Simulation summary

r²SCAN run on Mg2Hg (space group Pnma, no. 62), (100) surface plane, 6.1 Å film (remark: doubtful: it includes the strain energy of another functional's geometry) finished: γ_surf = 0.69 J/m2
PBEsol run on YPtZn (space group I4mm), (110) surface, 5.0 Å film finished: γ_surf = 0.96 J/m2
PBEsol run on β-Ga2O3 (space group C2/m) finished: mean atomic volume = 10.6 Å3/atom; vs experimental value: volume = 10.44 Å³/atom (273 K, diffraction)
r²SCAN run on Ti3IrSi4 (space group Pm, no. 6), Ge substitutional on Si (site 2 of 4), 25% Ge (remark: doubtful: the average over energy may be far from the value at the Fermi level itself, and can even change the other way) finished: electronic density of states near the Fermi level (within about 0.4 eV) = 0.499 states/eV per atom
PBEsol run on Hf3W3C5 (space group Cm), neutral C vacancy (site 2 of 3), 33-atom cell finished: electronic density of states near the Fermi level (within about 0.4 eV) = 0.347 states/eV per atom
PBEsol run on InGaPAs (space group Pmc21) finished: mean atomic volume = 23.9 Å3/atom
r²SCAN+rVV10 run on SnGeSSe (space group R3m), (11-20) surface, 8.0 Å film finished: calculated band gap Eg = 1.06 eV
PBEsol run on MnPtAs (space group F-43m, no. 216), (110) surface plane, 6.3 Å film finished: γ_surf = 1.29 J/m2
rev-vdW-DF2 run on GeSb2Se2Te2 (space group R3m, no. 160) finished: cell parameter a = 4.160 angstrom, c = 39.95 angstrom, mass per unit volume = 6.068 g/cm^3, average nearest-neighbor distance = 2.878 angstrom, average interlayer distance d = 13.32 angstrom
PBE0@PBE run on wurtzite gallium nitride (space group P6_3mc, no. 186), (11-20) surface plane, 14.3 Å film finished: CBM depth below vacuum = 3.30 eV; vs experimental value: GaN (P63mc): electron affinity = 4.11 eV
MACE-MPA-0 (machine-learned potential) run on VNbSe4 (space group P-6m2, no. 187), neutral Nb vacancy, 24-atom cell, from the pure elements (remark: doubtful: it includes the strain energy of another functional's geometry) finished: formation enthalpy = 3.96 eV
MACE-MPA-0 (machine-learned potential) run on SnSi3O8 (space group Immm), Al substituting for Si (6-fold site), 1 in 12 finished: ΔE_sub = -0.68 eV
PBEsol run on In2AlBP4 (space group Cm, no. 8) finished: modulus of rigidity (Hill average) = 41.49 GPa, Hill Young's modulus EH = 106.6 GPa, ν (Hill average) = 0.284, Vickers hardness (empirical model) = 6.265 GPa, longitudinal wave speed cL in a polycrystal = 5.841 km s⁻¹, polycrystalline shear wave velocity = 3.208 km s⁻¹
r²SCAN run on magnesium titanate (MgTiO3), neutral Ti-on-Mg antisite in a sheet, 30-atom cell (remark: doubtful) finished: highest spin moment of any atom = 0.539 μ_B
PBE+D3(BJ) run on NbWS2Se2 (space group P-6m2, no. 187), Ta substitutional on Nb, 1 in 4 finished: cell parameter a = 3.277 angstrom, c = 12.40 angstrom, mean distance between the dopant and its 6 nearest neighbours = 2.565 angstrom, change in cell volume per atom = 0.141 %
PBE run on IrPtGeSi (space group P21/m) finished: mean atomic volume = 15.7 Å3/atom
SevenNet-l3i5 (machine-learned potential) run on SrBaNb2O6 (space group Fm-3m, no. 225), neutral interstitial Sr, 30-atom cell, from the pure elements finished: formation enthalpy = 5.25 eV
PBEsol run on GeSi2C2Sn (space group P3m1), Bi substituting for Si (next to 4 C), 1 in 8 finished: ΔE_sub = 2.08 eV
WC run on Li3AgPCl (space group R3m), (11-20) surface, 3.5 Å film (remark: doubtful: it includes the strain energy of another functional's geometry) finished: γ_surf = 0.48 J/m2
PBE run on β-TaNO, (001) surface plane, 10.3 Å film finished: average nearest-neighbor distance = 1.979 angstrom, distance between the top and bottom atomic planes of the slab = 9.942 angstrom, minimum atomic pair distance r_min = 1.919 angstrom
r²SCAN run on L21 Co2ZrGa, Al substitutional on Ga, 1 in 8 finished: ΔE_sub = -0.36 eV
HSE06@PBE run on Ga2AlP3 (space group P3m1, no. 156), (11-20) surface plane, 7.8 Å film finished: CBM depth below vacuum = 3.94 eV
PBEsol run on NaCl-type thorium monoantimonide, (001) surface plane, 15.7 Å film finished: electronic density of states near the Fermi level (within about 0.2 eV) = 0.670 states/eV per atom
PBEsol run on Cd4Te3Se (space group Pm-3m, no. 221) (remark: doubtful) finished: electronic density of states near the Fermi level (within about 0.4 eV) = 0.325 states/eV per atom
PBEsol+U run on rutile-type manganese(II) fluoride, (001) surface plane, 6.6 Å film (remark: not the ground state) finished: ionisation energy = 5.85 eV
r²SCAN run on GaAl5P6 (space group P3m1, no. 156) finished: calculated width of the largest electronic gap close to EF = 2.035 eV, calculated energy gap between occupied and unoccupied states = 2.035 eV
PBEsol run on NiPt, (110) film, about 12 Å thick ({100} on the underlying cubic axes), with Si for the outermost Pt finished: electron work function = 4.41 eV
LDA run on NiCu2Li (space group P4/mmm, no. 123), Ga substitutional on Li, 1 in 8 finished: ΔE_sub = -1.10 eV
PBEsol run on rock-salt thorium monosulfide, (110) surface plane, 4.0 Å film (remark: doubtful) finished: electronic density of states near the Fermi level (within about 0.2 eV) = 1.222 states/eV per atom
PBEsol+D3(BJ) run on silica (SiO2) (space group P6_322, no. 182), neutral Li interstitial, 36-atom cell, Si-rich (remark: doubtful: it includes the strain energy of another functional's geometry) finished: formation enthalpy = 1.22 eV
PBE0@PBE run on tin dioxide (SnO2) (space group P3_121, no. 152), (0001) surface plane, 10.4 Å film finished: ionisation energy = 9.09 eV; vs experimental value: SnO2 (P42/mnm): ionisation energy = 8.6 eV
HSE06 run on Sn3SSe2 (space group P-3m1, no. 164), (10-10) surface plane, 14.4 Å film (remark: doubtful: the step to a band edge, which was taken from another method's bands, may not hold here) finished: ionisation energy = 4.64 eV